Simulation summary

HSE06 run on Sc2ZrNiCu2Ga3 [Imm2] finished: calculated E_g = 0.00 eV
PBEsol run on Zn2TaN3 [C2/m] finished: formation energy = -0.40 eV/atom
r2SCAN run on Ti3In5 [Cmmm] finished: Debye characteristic temperature from elastic data = 320.4 K
PET-OMat-S (machine-learned potential) run on thortveitite-type copper diarsenate, uniaxial strain ε = +0.8% along [001] finished: V/N = 13.3 Å^3/atom [experiment: unstrained Cu2As2O7 (C2/c): volume 12.40 Å³/atom (293 K, diffraction)]